Computed values

* NbTiN2 [I41/amd]: DFT-PBEsol unit-cell parameter a 4.299 Å, lattice constant c 8.592 Å, mass density 7.059 g cm⁻³, average nearest-neighbour interatomic distance 2.116 Å, minimum interatomic distance 2.104 Å
* Sn2GeSiO8 [Cmmm], gallium substitutional on germanium (Ga_Ge), 1 in 4: DFT-r2SCAN unit-cell parameter a 6.365 Å, unit cell dimension b 6.480 Å, lattice constant c 6.025 Å, doped-site bond distance d_avg, averaged over the 6 nearest neighbours 1.998 Å, relative change in volume per atom 0.637 %
* H2Al2SO3, freestanding sheet: DFT-PBEsol unit-cell parameter a 3.067 Å, unit cell dimension b 3.631 Å, thickness d from the bottommost to the topmost atom 5.653 Å
* emplectite (BiCuS2): DFT-PBEsol unit-cell parameter a 6.165 Å, unit cell dimension b 3.879 Å, lattice constant c 14.18 Å, mass density 6.595 g cm⁻³, average nearest-neighbour interatomic distance 2.350 Å, minimum interatomic distance 2.257 Å; vs experiment: a = 6.141, b = 3.919, c = 14.524 Å (diffraction, on the paper's own axes), density = 6.38 g/cm³ (emplectite, 298 K)
* Pd3Co4 [C2/m]: DFT-PBEsol unit-cell parameter a 11.01 Å, unit cell dimension b 2.627 Å, lattice constant c 6.366 Å, conventional unit-cell parameter β 109.2 deg
* GaSb [R3m], under -1.5% of biaxial strain in the (111) plane: DFT-PBE unit-cell parameter a 4.328 Å, lattice constant c 10.84 Å
* CuCoSi4 [R-3m], palladium substitutional on copper (Pd_Cu), 1 in 4: DFT-PBE unit-cell parameter a 3.887 Å, lattice constant c 19.17 Å, doped-site bond distance d_avg, averaged over the 8 nearest neighbours 2.472 Å, relative change in volume per atom 1.159 %
* Ta2WSi6 [C222], Sn substituting for Si (next to 9 Si, 2 Ta and 3 W), 16.7% Sn: DFT-r2SCAN unit-cell parameter a 4.829 Å, unit cell dimension b 8.483 Å, lattice constant c 6.654 Å, doped-site bond distance d_avg, averaged over the 14 nearest neighbours 2.916 Å, relative change in volume per atom 7.641 %
* HgInAlO4 [R3m]: DFT-PBE unit-cell parameter a 3.343 Å, lattice constant c 27.93 Å, mass density 7.490 g cm⁻³, average nearest-neighbour interatomic distance 2.019 Å, minimum interatomic distance 1.851 Å
* PtSnSSe3 [P3m1], bismuth substitutional on sulfur (Bi_S), 1 in 4: r2SCAN+D3(BJ) unit-cell parameter a 3.782 Å, lattice constant c 11.20 Å, doped-site bond distance d_avg, averaged over the 3 nearest neighbours 2.944 Å, relative change in volume per atom 0.180 %
* AlInSc2O6 [R3], tin substitutional on aluminum (Sn_Al), 1 in 4: DFT (LDA) unit-cell parameter a 5.230 Å, lattice constant c 13.90 Å, doped-site bond distance d_avg, averaged over the 6 nearest neighbours 2.075 Å, relative change in volume per atom 3.087 %
* TiB [Pnma]: DFT-PBEsol unit-cell parameter a 6.061 Å, unit cell dimension b 3.034 Å, lattice constant c 4.526 Å, mass density 4.684 g cm⁻³, average nearest-neighbour interatomic distance 2.070 Å, minimum interatomic distance 1.805 Å; vs experiment: a = 6.12, b = 3.06, c = 4.56 Å (diffraction, on the paper's own axes), density = 4.56 g/cm³ (orthorhombic, theoretical (X-ray) density)